compound & space group & method & remark & result & observed \\
\hline
CuAu-ordered In$_{0.5}$Ga$_{0.5}$Sb & - & LDA & doubtful: the run may have ended in a false, metastable or unconverged electronic or spin state & Hill-averaged shear modulus G$_H$ 24.05 GPa; Young's modulus E in the Hill approximation 62.27 GPa; stiffness matrix element C11 82.71 GPa; stiffness matrix element C12 29.96 GPa; ν$_{VRH}$ 0.295; estimated Vickers hardness (empirical correlation) 3.631 GPa & - \\
Li$_3$Cu$_5$O$_4$ & C2 & MACE-MPA-0 (machine-learned potential) & - & Hill-averaged shear modulus G$_H$ 14.98 GPa; Young's modulus E in the Hill approximation 42.31 GPa; ν$_{VRH}$ 0.412; polycrystalline P-wave velocity 4.832 km/s; transverse acoustic velocity v$_T$ in polycrystalline form 1.865 km/s; elastic-constant Debye temperature T$_D$ 268.2 K & - \\
Ru$_2$Co$_3$Al$_5$ & P-6m2 & SevenNet-0 (machine-learned potential) & - & Hill-averaged shear modulus G$_H$ 42.33 GPa; Young's modulus E in the Hill approximation 112.8 GPa; stiffness matrix element C11 210.9 GPa; stiffness matrix element C12 121.3 GPa; stiffness matrix element C13 61.73 GPa; stiffness matrix element C33 142.1 GPa & - \\
tungsten dioxide (WO$_2$) & P6$_3$/mmc & rev-vdW-DF2 & - & Hill-averaged shear modulus G$_H$ 68.83 GPa; Young's modulus E in the Hill approximation 175.5 GPa; stiffness matrix element C11 544.0 GPa; stiffness matrix element C12 178.5 GPa; stiffness matrix element C13 18.19 GPa & - \\
GaAlNP & P3m1 & SevenNet-l3i5 (machine-learned potential) & - & Hill-averaged shear modulus G$_H$ 36.99 GPa; Young's modulus E in the Hill approximation 98.31 GPa; stiffness matrix element C11 130.8 GPa; stiffness matrix element C12 68.48 GPa; stiffness matrix element C13 71.00 GPa; stiffness matrix element C33 192.9 GPa & - \\
ordered Ga$_{0.5}$Al$_{0.5}$N & P3m1 & MACE-MPA-0 (machine-learned potential) & - & Hill-averaged shear modulus G$_H$ 105.4 GPa; Young's modulus E in the Hill approximation 261.8 GPa; stiffness matrix element C11 322.2 GPa; stiffness matrix element C12 114.0 GPa; stiffness matrix element C13 70.44 GPa; stiffness matrix element C33 366.3 GPa & - \\
CN4Ti4W & Imm2 & SevenNet-0 (machine-learned potential) & - & Hill-averaged shear modulus G$_H$ 105.6 GPa; Young's modulus E in the Hill approximation 281.1 GPa & - \\
Ni & Fm-3m & MEAM (force field) & - & Hill-averaged shear modulus G$_H$ 93.11 GPa; Young's modulus E in the Hill approximation 239.7 GPa; stiffness matrix element C11 261.7 GPa; stiffness matrix element C12 151.1 GPa; stiffness matrix element C44 132.0 GPa & shear modulus 76 GPa (fcc), Young's modulus 210 GPa (approximate), C11 246.5 GPa (cubic, single crystal, 298 K), C12 147.3 GPa (cubic, single crystal, 298 K), C44 125 GPa (fcc) \\
LaTi$_2$S$_4$I & P4/mmm & SevenNet-l3i5 (machine-learned potential) & - & Hill-averaged shear modulus G$_H$ 21.77 GPa; Young's modulus E in the Hill approximation 57.83 GPa; stiffness matrix element C11 138.0 GPa; stiffness matrix element C12 60.03 GPa; stiffness matrix element C13 23.14 GPa; stiffness matrix element C33 65.99 GPa & - \\
hexagonal diamond Sn & P63/mmc & r²SCAN & - & Hill-averaged shear modulus G$_H$ 25.40 GPa; Young's modulus E in the Hill approximation 63.69 GPa; stiffness matrix element C11 80.22 GPa; stiffness matrix element C12 28.16 GPa; stiffness matrix element C13 19.42 GPa; stiffness matrix element C33 93.91 GPa & Sn (I41/amd): Young's modulus 44.3 GPa (tensile); Sn (tetragonal, I41/amd): shear modulus 20.4 GPa (polycrystal) \\
rock-salt GaP & Fm-3m & GFN1-xTB (tight binding) & - & Hill-averaged shear modulus G$_H$ 36.09 GPa; Young's modulus E in the Hill approximation 94.18 GPa; relative energy vs. the sphalerite-type polymorph 353.1 meV atom⁻¹; ν$_{VRH}$ 0.305; polycrystalline P-wave velocity 5.356 km/s; transverse acoustic velocity v$_T$ in polycrystalline form 2.837 km/s & GaP (F-43m): shear modulus 56.5 GPa, Young's modulus 142 GPa, Poisson's ratio 0.305 (298 K), longitudinal speed of sound 6.32 km/s (298 K), transverse speed of sound 3.75 km/s \\
γ-Si3N4 & Fd-3m & GGA-PBE & - & Hill-averaged shear modulus G$_H$ 250.1 GPa; Young's modulus E in the Hill approximation 583.7 GPa; energy per atom referenced to the P63/m structure 140.2 meV atom⁻¹ & shear modulus 148 GPa (γ, spinel, nanoindentation), Young's modulus 583.8 GPa (cubic spinel (gamma), ceramic, Brillouin scattering) \\